Computed values

[DFT (PBEsol)] NaLi3Cr2O8 (C2/m): hole mass (harmonic mean over directions) = 2.470 m_e, energy of mixing from Na2CrO4 and Li2CrO4 in the Cmcm structure = 2.413 meV/atom
[HSE06@PBE] fluorite CdF₂, (111) surface, slab thickness = 12.5 Å: electron affinity = 4.69 eV [expt.: CdF2 (fluorite, Fm-3m): electron affinity 4 eV (single crystal, photoemission yield)]
[DFT (PBEsol)] TiHfCN (R3m), (11-20) surface, slab thickness = 7.8 Å: density of states within about 0.2 eV of the Fermi level = 0.277 states/eV per atom
[DFT (PBE)] Li2CuP (P63/mmc), Mg substituting for Li, 1 in 16: density of states within about 0.4 eV of the Fermi level = 0.085 states/eV per atom
[DFT (r2SCAN)] TiSi (Cmmm), (100) surface, slab thickness = 9.0 Å: work function = 3.89 eV
[PBE+D3(BJ)] rutile GeO₂, neutral Ge-site vacancy, supercell size: 24 atoms (remark: doubtful: the moment doesn't fit the electron count, so bands are partly filled on this k-mesh): theoretical widest gap near the Fermi level = 1.465 eV, theoretical gap between filled and empty levels = 0.000 eV [expt.: undoped GeO2 (rutile, P42/mnm): band gap 4.68 eV (10 K, optical absorption)]
[PBE+D3] alpha-Ga₂O₃ (R-3c), (10-11) surface, slab thickness = 6.3 Å: electron affinity = 5.21 eV [expt.: Ga2O3 (β): electron affinity 4 eV (bulk)]
[HSE06@PBE] LiNbS3 (R3c): theoretical smallest direct gap = 1.887 eV
[DFT (PBEsol)] BeGeAs₂ (P3m1), (11-20) surface, slab thickness = 9.5 Å: surface energy = 0.75 J/m²
[DFT (PBE)] Ga₂AlAs₂Sb (P3m1): lattice constant a = 4.177 Å, lattice constant c = 10.26 Å, density = 4.693 g/cm³, mean distance to the nearest neighbour = 2.525 Å, shortest distance between two atoms = 2.490 Å
[DFT (PBEsol)] ordered Ta₀.₅Nb₀.₅N (Pmm2), C at the N position (next to 4 Nb and 2 Ta), dopant: C, 6.25%: lattice constant a = 2.862 Å, lattice constant b = 2.934 Å, lattice constant c = 5.088 Å, mean distance from the doped site to its 6 nearest neighbours = 2.215 Å, change in volume per atom = 0.277 %
[DFT (PBEsol)] GeSb₂Se₄ (R-3m), neutral native Se interstitial, 28-atom simulation cell, with respect to the elemental phases: formation energy = 1.57 eV
[DFT (PBE)] ordered Mg₀.₂Cd₀.₈Se (R3m): hole mass (harmonic mean over directions) = 0.228 m_e, shear modulus (Hill average) = 15.19 GPa, Young's modulus (Hill average) = 40.97 GPa, elastic constant C11 = 69.99 GPa, elastic constant C12 = 35.01 GPa
[DFT (PBEsol)] HfTa₂C₃ (I4/mmm), neutral Ta antisite on the Hf site, 30-atom simulation cell, with respect to the elemental phases: formation energy = 0.67 eV
[RPBE] Pt₂AuGa₃ (C2) (remark: doubtful: it includes the strain energy of another functional's geometry): formation energy = -0.39 eV per atom
[r2SCAN+SOC] Ga₃PBi₂ (Imm2), (100) surface, slab thickness = 4.2 Å: ionization potential = 4.72 eV
[DFT (LDA)] IrCoGeSi (P2₁), (100) surface, slab thickness = 9.3 Å (remark: doubtful: it includes the strain energy of another functional's geometry): surface energy = 2.18 J/m²
[RPBE] ordered FeTe₀.₅Se₀.₅ (R-3m), (11-20) surface, slab thickness = 3.6 Å (remark: doubtful: it includes the strain energy of another functional's geometry): surface energy = -0.06 J/m²
[DFT (r2SCAN)] Hf₂CSi (Pmn2₁), (100) surface, slab thickness = 9.6 Å: density of states within about 0.2 eV of the Fermi level = 0.322 states/eV per atom
[DFT (PBE)] GaAlNP (R3m), Sn at the Ga position, site fraction 1/7: substitution energy = 0.84 eV
[vdW-DF-cx] ordered W₀.₅Mo₀.₅S₂ (R3m), Sb at the S position (site 4 of 4), site fraction 1/16 (remark: doubtful: the moment doesn't fit the electron count, so bands are partly filled on this k-mesh): net spin moment of the cell = 0.639 μB, largest spin moment on one atom = 0.145 μB
[DFT (PBE)] BiSbTe₃ (Immm), (100) surface, slab thickness = 9.1 Å: work function = 4.36 eV
[PET-MAD-S 1.6 (machine-learned potential)] Ga₄Al₃As₇ (Cm), Be at the Al position (site 2 of 3), site fraction 1/6: substitution energy = 0.83 eV
[DFT (PBE)] RuAl₂ (I4/mmm), (110) surface, slab thickness = 4.5 Å: mean distance to the nearest neighbour = 2.585 Å, distance between the film's outermost nuclei = 2.290 Å, shortest distance between two atoms = 2.585 Å